1. Se₂Te₂TiZr (P-3m1): HSE06 calculated band gap 0.00 eV
2. AtHfN (Pmmn): vdW-DF2 lowest optical phonon at the zone centre (negative if imaginary) 30.52 cm⁻¹
3. Ca₃F₂Sn (Cmcm), at a pressure of 1.5 GPa: HSE06 calculated band gap 1.52 eV
4. stannite Cu2HgSiTe4 (I-42m), +2% uniaxial strain along [100], other dimensions held: r2SCAN50 calculated smallest direct gap 2.873 eV
5. Al₄GaN₅ (I-4), +3% [110] uniaxial strain, lateral dimensions fixed: PBEsol mean distance to the nearest neighbour 1.911 Å, shortest distance from Ga to its first shell of neighbours 1.965 Å, longest distance from Ga to its first shell of neighbours 1.980 Å
6. CuMoO₄-III (P-1): HISS (remark: not the ground state) volume 11.2 Å³/atom; vs observed: volume = 11.13 Å³/atom (diffraction)
7. laitakarite (Bi₄Se₃), [0001] axis strained uniaxially by +2.4%: r2SCAN+D4+SOC volume 31.3 Å³/atom; vs observed: unstrained Bi4Se3 (R-3m): volume = 30.08 Å³/atom (diffraction)
8. BrCsO₃U (P2₁/m): LDA+SOC volume 22.0 Å³/atom
9. Cr₅Ru₃ (Cmmm): LDA (VWN) net magnetic moment 0.00 μB/atom
10. H₂OSe (Pca2₁): r2SCAN+D3(BJ) volume 12.2 Å³/atom
11. 2H-S₂V: HSE06+D3(BJ) (remark: doubtful) calculated band gap 0.65 eV
12. In5AlP4Sb2 (Cm): r²SCAN volume 27.8 Å³/atom